Computed values

Crystal & Symmetry & System & Functional & Remark & Result & experiment \\
\hline
Co2MgY2 & Immm, orthorhombic & at 1.5 GPa & HSE06 & without LO-TO splitting & highest zone-center phonon frequency 275 cm⁻¹ & - \\
BaO6Ta2 & P-31m, trigonal & +1.6% biaxial strain in the (0001) plane & BLYP & - & volume 16.5 Å³ per atom & - \\
BaMn2O8Sr2 & R3m, rhombohedral & - & HSE06 & - & highest zone-centre vibration of the computed cell 902.7 cm⁻¹; largest spin moment on one atom 1.621 μB & - \\
N3TaV2 & P31m, trigonal & - & rev-vdW-DF2 & - & computed band gap 0.00 eV & - \\
chalcopyrite CuInS2 & - & - & PBEsol & without LO-TO splitting & highest zone-center phonon frequency 319 cm⁻¹ & highest zone-centre phonon = 328 cm⁻¹ (infrared spectroscopy) \\
Ag2BaCaP2 & P-3m1, trigonal & - & PET-MAD-S 1.6 (machine-learned potential) & - & elastic constant C44 32.04 GPa; Poisson's ratio (Hill average) 0.251; longitudinal speed of sound in a polycrystal 4.428 km/s; transverse speed of sound in a polycrystal 2.553 km/s; elastic Debye temperature 295.2 K & - \\
SrCaAuAg & F-43m & - & r2SCAN & - & lattice constant a 7.498 Å; density 6.815 g/cm³; mean distance to the nearest neighbour 3.247 Å & - \\
K2ScInO4 & P2/m & - & HSE06 & - & computed smallest direct gap 4.768 eV & - \\